First-principles data

InP, [001] axis strained uniaxially by +2.4%; Vashishta (force field); E_strain 2.807 meV atom⁻¹; longitudinal stress in uniaxial tension (+) or compression (−) 1.463 GPa
Al2PtTi (Pmn2_1); MS2 (remark: doubtful: it includes the strain energy of another functional's geometry); ΔEf -0.7 eV per atom
BiCl3, sheet, +1.6% uniaxial strain in its plane, at right angles to a shortest lattice vector, other dimensions held; PBE; mean nearest-neighbor separation 2.754 Å; thickness t measured between outermost atomic centres 3.127 Å; distance from chlorine to the closest atom in its first coordination shell 2.754 Å; longest Cl bond length in the first coordination shell 2.757 Å
GaYN2 (P3m1); PBEsol; lowest ω_opt(Γ) (< 0 if imaginary) 119.0 cm-1
NbRuSr2O6 (I4/m), +1.6% biaxial strain parallel to (001); r2SCAN; net magnetic moment μ 0.1 Bohr magnetons per atom
Zr2MoRu3Si3 (Amm2), -1% uniaxial strain along [100]; PET-OMat-S (machine-learned potential); volume per atom 15 Å^3/atom
Sn2ZnMgO6 (R3), +2.4% biaxial strain parallel to (0001); HSE06@PBE; calculated smallest valence-to-conduction band gap at the same k-point 3.561 eV
wurtzite AlP (P6_3mc); GFN1-xTB (tight binding); elastic stiffness c44 30.64 GPa; VRH Poisson's ratio 0.271; empirical-model Hv 5.580 GPa; polycrystalline longitudinal sound velocity 7.252 km/s; isotropic aggregate VS 4.064 km/s; Debye temperature derived from elastic moduli 484.2 K [experimental value: AlP (F-43m): Debye temperature = 687 K (300 K); AlP (zincblende, F-43m): Knoop hardness = 4.9 GPa (300 K)]
Al2LuYO6 (P-3m1), [0001] axis strained uniaxially by +1.2%; PBEsol; calculated smallest valence-to-conduction band gap at the same k-point 3.834 eV
CdPb3Se4 (C2/m); rSCAN (remark: doubtful); electron effective mass m* 0.20 m0
RuTiSr2O6 (I4/m), +1.6% biaxial strain parallel to (001); MACE-MPA-0 (machine-learned potential); E_strain 4.571 meV atom⁻¹; average in-plane stress (tensile positive) 3.651 GPa
Ti2Zr3Al (R32); PET-OMat-S (machine-learned potential); volume per atom 20 Å^3/atom
AlGa5P6 (Cm), (001) biaxial strain, ε∥ = +2%, ε⊥ = 0; PBE0@PBE; calculated smallest valence-to-conduction band gap at the same k-point 2.833 eV
GaAlN2 (R-3m); PBE; mass per unit volume 5.696 g/cc; mean nearest-neighbor separation 2.071 Å; a 2.951 Å; unit-cell edge length c 14.46 Å; ⟨dNN⟩ (Al site, 6-fold coordination) 2.055 Å
InScN2 (P4/mmm), [110] axis strained uniaxially by -1%; PBE; calculated smallest valence-to-conduction band gap at the same k-point 0.987 eV
LaTaO4 (Pmn21); LDA (remark: doubtful: it includes the strain energy of another functional's geometry); ΔEf -3.3 eV per atom
PtCo2Nb (P4/mmm), [110] axis strained uniaxially by -2%; PBEsol; D(E) averaged from about 0.2 eV below to about 0.2 eV above EF 0.545 states/eV per atom; average Fermi velocity 3.040 10⁵ m/s; spin polarization P close to the Fermi level -31.24 %; maximum spin magnetic moment on a single atom 0.452 μ_B; E_strain 6.900 meV atom⁻¹; longitudinal stress in uniaxial tension (+) or compression (−) -8.619 GPa
W3MoTe8 (Pm), [100] axis strained uniaxially by -2.4%; PBE+D3(BJ) (remark: doubtful: the cells may differ in a second way, such as a distortion that only some of them made, so their differences needn't come from the stated change); average strain perpendicular to the loading direction 1.090 %
Sb2Ge3O9, 2D slab; r2SCAN; calculated E_gap 4.7 eV
Ge2SSe (R-3m), pressure: 0.5 GPa; GW (G₀W₀@PBE) (remark: doubtful: the gap is so narrow that the bands may be crossed or inverted); calculated smallest valence-to-conduction band gap at the same k-point 0.034 eV [experimental value: Ge2SSe (alloy, Pnma) at ambient pressure: smallest direct gap = 1.38 eV (polarised absorption and photoreflectance)]
HfMoC2 (R-3m), on the lattice of TiMoC2; LDA; D(E) averaged from about 0.2 eV below to about 0.2 eV above EF 0.288 states/eV per atom; average Fermi velocity 5.562 10⁵ m/s
Sb2TaNbS8, 2D slab; PBE; work function φ 5.5 eV
Cu3Ba2LuO6 (P4/mmm), [001] axis strained uniaxially by +2.4%; PBE; E_strain 2.189 meV atom⁻¹; longitudinal stress in uniaxial tension (+) or compression (−) 2.156 GPa
Al2Zr4SbP (Pm); PBE; D(E) averaged from about 0.2 eV below to about 0.2 eV above EF 0.336 states/eV per atom
WSiC2 (P3m1); PBEsol; D(E) averaged from about 0.2 eV below to about 0.2 eV above EF 0.406 states/eV per atom
BaCuH3 (Pm-3m); PBE (remark: doubtful); D(E) averaged from about 0.2 eV below to about 0.2 eV above EF 0.063 states/eV per atom
CdSiAs2 (P3m1); r2SCAN; calculated E_gap 0.0 eV [experimental value: CdSiAs2 (I-42d): band gap = 1.55 eV]
VTiO4 (P-42_1m); PET-OMat-S (machine-learned potential); volume per atom 10 Å^3/atom
InAl2N3 (P-3m1), (0001) biaxial strain, ε∥ = +2%, ε⊥ = 0; PET-OMat-S (machine-learned potential); E_strain 13.61 meV atom⁻¹; average in-plane stress (tensile positive) 10.53 GPa
TiO2 (P3_221), -0.8% biaxial strain parallel to (0001); GFN1-xTB (tight binding); lowest ω_opt(Γ) (< 0 if imaginary) 29.97 cm-1
Co7Si4 (P-6m2), spin-unpolarized; PBE; a 3.831 Å; unit-cell edge length c 9.777 Å; mass per unit volume 7.012 g/cc; mean nearest-neighbor separation 2.290 Å
ScLiN2Br2 (P2_1/c); PBEsol; mass per unit volume 2.942 g/cc; mean nearest-neighbor separation 1.990 Å; a 5.184 Å; unit-cell parameter b 7.038 Å; unit-cell edge length c 7.454 Å; β (conventional cell) 95.76 °